At the PBEsol level, Hf$_2$O$_8$PbSi (#156) (using the PbGe$_2$SiO$_8$ cell parameters) shows an average nearest-neighbor distance ⟨d$_{NN}$⟩ of 1.733 Å and an average distance from the Hf site to its 4 nearest neighbors of 1.863 Å.

When unstrained Sc2O3 (Ia-3) is measured, the volume is 11.89 Å³/atom (296 K, diffraction). According to PET-MAD-S 1.6 (machine-learned potential), A-type scandium oxide (+1.2% [11$\bar{2}$0] uniaxial strain) has a V/N of 11.0 Å³/atom.

Experimentally, unstrained AgGaS2 (chalcopyrite, I-42d) has a band gap of 2.69 eV (300 K, direct). At the PBEsol level, silver gallium sulfide (#122) (using the AgGaSe$_2$ cell parameters) shows a calculated bandgap of 0.53 eV.

According to LDA, CoFe$_2$Ni (#63) (using the Fe$_2$CoPd cell parameters) has a net magnetic moment μ of 1.99 μB per atom.

According to PBE, ordered BaZr$_{0.5}$Ti$_{0.5}$O$_3$ (#123) ((001) biaxial strain, ε = -0.75%) has an electron effective mass of 0.64 m0.

At the Stillinger-Weber (force field) level, S$_5$SeZn$_6$ (#115) shows a bulk modulus B$_0$ of 80 GPa.

According to PBEsol, indium (#166) has a density of states N(E) averaged over approximately E$_F$ ± 0.2 eV of 0.512 states/eV per atom.

According to PET-MAD-S 1.6 (machine-learned potential), ClMg$_2$P (#156) has a lowest optical phonon frequency at Γ (imaginary shown as negative) of 94.66 1/cm.

According to SCAN, ReTaSe3Te (P3m1) (at 3 GPa) (remark: doubtful) has a largest on-site spin moment of 0.533 μ_B.

As measured, unstrained PbTe (Fm-3m) has a band gap of 0.29 eV (powder, diffuse reflectance). According to GW (G₀W₀@PBE), altaite (lead telluride) (+1.2% [001] uniaxial strain) has a calculated bandgap of 1.07 eV.

According to PBE, ordered Sn$_{0.5}$Si$_{0.5}$O$_2$ (#5) has a unit-cell edge length a of 5.319 Å, a unit-cell parameter b of 9.430 Å, a c-axis lattice parameter of 9.000 Å, a ρ$_{calc}$ of 3.102 g/cc, an average nearest-neighbor distance ⟨d$_{NN}$⟩ of 1.708 Å and a β (conventional cell) of 90.87 deg.

At the PBEsol level, NiSi$_4$Ti$_3$ (#6) ((100) biaxial strain, ε = -3%) shows a density of states N(E) averaged over approximately E$_F$ ± 0.2 eV of 0.451 states/eV per atom, a total energy per atom referenced to zero strain of 23.38 meV atom⁻¹ and an avg. in-plane stress (+ = tension) of -9.108 GPa.

According to MACE-MPA-0 (machine-learned potential), Ga$_2$NP (#160) (-0.8% [0001] uniaxial strain) has a V/N of 16.1 Å³/atom.

According to r2SCAN, InN$_3$ScY (#156) ((0001) biaxial strain, ε = -1.5%) has a calculated bandgap of 1.45 eV.

At the SevenNet-0 (machine-learned potential) level, IrNi$_4$Pt$_3$Si$_8$ (#6) (+1.6% [100] uniaxial strain) shows a total energy per atom referenced to zero strain of 0.979 meV atom⁻¹ and a σ$_{uniaxial}$ (tensile > 0) of 1.391 GPa.

According to PBE, ordered Ge$_{0.7}$Si$_{0.3}$ (#160) ((10$\bar{1}$0) biaxial strain, ε = -1.6%) has an out-of-plane strain ε$_⊥$ for the (10$\bar{1}$0) orientation of 0.773 %.